* Hf2WMo3N6 (space group P3m1): PBEsol volume 10 Å³/atom
* magnesium zinc oxide (Mg2ZnO3) (space group C2/m, #12), -2% isotropic strain within the (001) plane: rigid-ion Morse (force field) volume 9 Å³/atom
* Hg2BiI (space group R3m): PET-MAD-S 1.6 (machine-learned potential) volume 40 Å³/atom
* Sr2Ca2As2O (space group Cmm2), -2% biaxial strain in the (100) plane: PBEsol volume 24 Å³/atom
* Cs3TaO8 (space group I-42m), +1.5% biaxial strain in the (110) plane: PET-OMat-S (machine-learned potential) volume 20 Å³/atom
* intermetallic HfTlAlBi2 (space group P-4m2, #115), -2.4% isotropic strain within the (100) plane: PBEsol volume 30 Å³/atom
* titanium chromium nitride (Ti4CrN5) (space group R-3m, #166): MACE-MPA-0 (machine-learned potential) volume 9 Å³/atom
* rock-salt niobium carbide: PBE volume 11 Å³/atom; vs observed: volume 11.16 Å³/atom (diffraction)
* GeSiC2 (space group P-6m2), at 6 GPa: optB88-vdW volume 14 Å³/atom
* B2 RuSc, uniaxial strain ∥ [110]: +3%: r2SCAN volume 16 Å³/atom; vs observed: unstrained RuSc (Pm-3m): volume 16.43 Å³/atom (diffraction)
* indium aluminum oxide (InAl3O6) (space group R3, #146), +2% isotropic strain within the (0001) plane: MACE-MPA-0 (machine-learned potential) volume 10 Å³/atom
* Cd2SSe (space group P-4m2), +1% uniaxial strain along [100]: PET-OMat-S (machine-learned potential) volume 28 Å³/atom
* Hg4S2SeTe (space group P3m1, #156), ordered P3m1 structure with 30% unlike-atom pairs: Stillinger-Weber (force field) volume 28 Å³/atom
* intermetallic ZnSn3 (space group P63/mmc, #194): PET-OMAD-S (machine-learned potential) volume 24 Å³/atom
* intermetallic Lu4CoGa12 (space group Im-3m, #229): PBE volume 18 Å³/atom
* GST (space group P1, #1), ordered P1 structure with 56% unlike-atom pairs: PET-OMAD-S (machine-learned potential) volume 30 Å³/atom
* lanthanum scandium aluminum oxide (La2ScAlO6) (space group P4/mmm, #123): CHGNet 0.3.0 (machine-learned potential) volume 12 Å³/atom
* intermetallic NiPd2In (space group F-43m, #216), at 6 GPa: PET-OMAD-S (machine-learned potential) volume 14 Å³/atom
* hafnium ditelluride (space group P-3m1, #164): LDA volume 28 Å³/atom
* cobalt palladium silicide (Co2Pd3Si10) (space group I4/mmm, #139): r2SCAN+rVV10 volume 14 Å³/atom
* hafnium zirconium selenide (HfZrSe4) (space group R-3m, #166), at 6 GPa: r2SCAN volume 21 Å³/atom
* C14 Mn2Zr, FM spin arrangement: PBEsol volume 14 Å³/atom
* IrSbFe2O6 (space group Cmc21): PBE+U volume 16 Å³/atom
* hafnium titanium iridium silicide (Hf2Ti5IrSi8) (space group Pm, #6): PET-OMat-S (machine-learned potential) volume 15 Å³/atom
* tetragonal cesium superoxide, at 2 GPa: PBEsol volume 21 Å³/atom; vs observed: CsO2 (I4/mmm) at ambient pressure: volume 24.55 Å³/atom (diffraction)
* sodium lithium indium fluoride (Na2LiInF6) (space group Fm-3m, #225): PBEsol volume 13 Å³/atom
* lanthanum iron titanium oxide (La2FeTiO6) (space group P4/mmm, #123), at 6 GPa: MACE-MPA-0 (machine-learned potential) volume 12 Å³/atom
* indium gallium phosphide (InGaP2) (space group Cm, #8): PBE volume 24 Å³/atom
* pyrite-type ruthenium diselenide: LDA volume 18 Å³/atom; vs observed: volume 17.42 Å³/atom (diffraction)
* chromium(II) bromide (space group C2/m, #12), at 6 GPa: r2SCAN+rVV10 (remark: not the ground state) volume 22 Å³/atom
* Sn2Ge2SSe3 (space group Pm, #6), -2% isotropic strain within the (001) plane: r2SCAN+rVV10 volume 24 Å³/atom
* Sn2S3Se (space group Imm2), +2.4% uniaxial strain along [100]: PET-OMAD-S (machine-learned potential) volume 24 Å³/atom